Simulation summary

Compound, Space group, Case, Method, Remark, Result, lab value
Ba3YSb3, C2/c, "V_Sb^× (next to 2 Y), calculated in a cell of 28 atoms", DFT-r2SCAN, -, theoretical maximum gap around the Fermi energy 0.414 eV; theoretical energy gap between occupied and unoccupied states 0.000 eV, -
Na2CdGe2S6, Cc, "Mg substituting for Cd, 1 in 4", PBEsol0, -, theoretical maximum gap around the Fermi energy 4.102 eV; theoretical energy gap between occupied and unoccupied states 4.102 eV, -
LiBaBO3, P21/c, "Ge_B, 1 of 8 replaced", B3LYP, doubtful: the cell isn't fully relaxed, theoretical maximum gap around the Fermi energy 2.463 eV; theoretical energy gap between occupied and unoccupied states 2.319 eV; M_tot per cell 1 Bohr magnetons; highest spin magnetic moment among all atomic sites 0.130 Bohr magnetons, -
B6N5P, Pmm2, "V_B^× (site 4 of 4), calculated in a cell of 48 atoms", DFT-PBEsol, -, theoretical maximum gap around the Fermi energy 2.066 eV; theoretical energy gap between occupied and unoccupied states 0.000 eV, -
Tl2CN2, P-1, "N_C^× (site 2 of 2), calculated in a cell of 30 atoms", DFT (LDA), -, theoretical maximum gap around the Fermi energy 1.493 eV; theoretical energy gap between occupied and unoccupied states 0.000 eV, -
MgNiF5, C2/c, "Mg_Ni^×, calculated in a cell of 28 atoms", r2SCAN+rVV10, not the ground state, theoretical maximum gap around the Fermi energy 0.453 eV; theoretical energy gap between occupied and unoccupied states 0.172 eV, -
Na3Sr3La3O2F16, P1, well-separated dopants, HISS, doubtful, theoretical maximum gap around the Fermi energy 4.849 eV, -
Ba2HfSe4, P21/m, "Na substituting for Ba (site 2 of 2), 12.5% Na", DFT-r2SCAN, -, theoretical maximum gap around the Fermi energy 2.459 eV; theoretical energy gap between occupied and unoccupied states 0.000 eV, -
BiVO4, Pnna, "W_V, 1 of 8 replaced", DD-r2SCANH, -, theoretical maximum gap around the Fermi energy 1.891 eV; theoretical energy gap between occupied and unoccupied states 0.893 eV; M_tot per cell 1 Bohr magnetons; highest spin magnetic moment among all atomic sites 0.462 Bohr magnetons, -
chalcopyrite AgAlSe2, I-42d, -, TPSS, -, theoretical maximum gap around the Fermi energy 1.434 eV; theoretical energy gap between occupied and unoccupied states 1.434 eV, band gap 2.55 eV
Cs2AgNbSe4, C2/c, -, DFT-PBEsol, -, theoretical maximum gap around the Fermi energy 1.820 eV; theoretical energy gap between occupied and unoccupied states 1.820 eV, -
chalcopyrite AgAlTe2, -, -, DFT-HSE06, -, theoretical maximum gap around the Fermi energy 2.088 eV; theoretical energy gap between occupied and unoccupied states 2.088 eV, band gap 2.27 eV
keatite (SiO2), P43212, -, HISS, -, theoretical maximum gap around the Fermi energy 8.592 eV; theoretical energy gap between occupied and unoccupied states 8.592 eV, "SiO2 (α-quartz, P3121): band gap 8.9 eV"
In2Al3P2As3, Cm, -, r2SCAN+D3(BJ), -, theoretical maximum gap around the Fermi energy 1.687 eV; theoretical energy gap between occupied and unoccupied states 1.687 eV, -
RbKPdBr4, Pmmm, "Ba_Rb, 1 of 8 replaced", DFT-HSE06, -, theoretical maximum gap around the Fermi energy 2.584 eV; theoretical energy gap between occupied and unoccupied states 0.000 eV, -
Pt3SnSeS7, Cm, "Au_Pt (site 3 of 3), doped with 8.33% gold", HISS, "doubtful: the step to a band edge, which was taken from another method's bands, may not hold here", theoretical maximum gap around the Fermi energy 0.930 eV; theoretical energy gap between occupied and unoccupied states 0.930 eV, -
InGa2P3, P-4m2, "V_Ga^× (site 1 of 2), calculated in a cell of 24 atoms", vdW-DF2, -, theoretical maximum gap around the Fermi energy 1.008 eV; theoretical energy gap between occupied and unoccupied states 0.000 eV, -
chalcopyrite CuGaS2, -, -, ωB97X, -, theoretical maximum gap around the Fermi energy 6.848 eV; theoretical energy gap between occupied and unoccupied states 6.848 eV, "band gap 2.38 eV (chalcopyrite, 298 K)"
CuFeBr3I, P1, -, r2SCANh, -, theoretical maximum gap around the Fermi energy 1.696 eV; theoretical energy gap between occupied and unoccupied states 1.696 eV; highest spin magnetic moment among all atomic sites 3.885 Bohr magnetons, -
MgCd2Zn2O5, Cm, "Ga_Cd (site 1 of 2), 1 of 10 replaced", mBEEF, -, theoretical maximum gap around the Fermi energy 1.055 eV; theoretical energy gap between occupied and unoccupied states 0.000 eV, -
SiAs2, -, "V_As^× (site 3 of 4) in a sheet, calculated in a cell of 48 atoms", DFT (LDA), -, theoretical maximum gap around the Fermi energy 0.693 eV; theoretical energy gap between occupied and unoccupied states 0.087 eV, -
CaTiP2O8, C2/m, "Si_P, 1 of 6 replaced", DFT-HSE06, -, theoretical maximum gap around the Fermi energy 2.192 eV; theoretical energy gap between occupied and unoccupied states 2.129 eV; M_tot per cell 1 Bohr magnetons; highest spin magnetic moment among all atomic sites 0.706 Bohr magnetons, -
HgWO4, C2/c, -, DFT-HSE06, -, theoretical maximum gap around the Fermi energy 3.737 eV; theoretical energy gap between occupied and unoccupied states 3.737 eV, -
Cs2PtH4, P42/mnm, -, DFT-r2SCAN, -, theoretical maximum gap around the Fermi energy 3.580 eV; theoretical energy gap between occupied and unoccupied states 3.580 eV, -